First-principles data

We ran PBEsol+DMFT on Zr₄NiGaN₂ (space group P-6m2, no. 187) (under biaxial strain of +1.5% in the (0001) plane, other dimensions fixed) and found that its computed E_gap is 0.00 eV. We ran HSE06 on PdS₆Br₂ (space group P-1, no. 2) and found that its computed E_gap is 1.96 eV. We ran DD-PBE0 on C₈H₃₂B₆CrO₂ (space group P2₁/c, no. 14) (at a pressure of 3 GPa) (remark: not the ground state; doubtful: the run may have ended in a false, metastable or unconverged electronic or spin state) and found that its computed E_gap is 4.91 eV. We ran HSEsol on Pt₄Ni₄Ga (space group I4/mmm, no. 139) and found that its computed E_gap is 0.00 eV. When HfNi₂Si₂ (space group I4/mmm, no. 139) (-0.5% axial strain in the [110] direction) is calculated with SG4, the computed E_gap is 0.00 eV. When C₄H₁₆Cl₄FeN₂ (space group P2₁/c, no. 14) (at a pressure of 1.5 GPa) is calculated with HISS, the computed E_gap is 5.12 eV. We ran SOGGA11 on C₈H₁₄O₄ (space group P1, no. 1) (at a pressure of 1.5 GPa) and found that its computed E_gap is 5.07 eV. We ran TASK on SrPtI₆ (space group R-3m, no. 166) and found that its computed E_gap is 0.74 eV. We ran DD-RSH-CAM+SOC on Lu2Si2O7 (space group C2/m) (+3.38% shear strain between [001] and [010]) and found that its computed E_gap is 8.65 eV. Experiment gives unstrained Lu2Si2O7 (C2/m) an optical gap of 7.15 eV (10 K, exciton peak in synchrotron VUV luminescence excitation). When C₁₀H₁₁NTe (space group P-1, no. 2) (at a pressure of 1 GPa) is calculated with DD-RSH-CAM, the computed E_gap is 4.83 eV. We ran HSE06 on CuPTe₃ (space group Cmc2₁, no. 36) and found that its computed E_gap is 0.00 eV. When YRu (space group Pm-3m, no. 221) is calculated with PBEsol, the computed E_gap is 0.00 eV.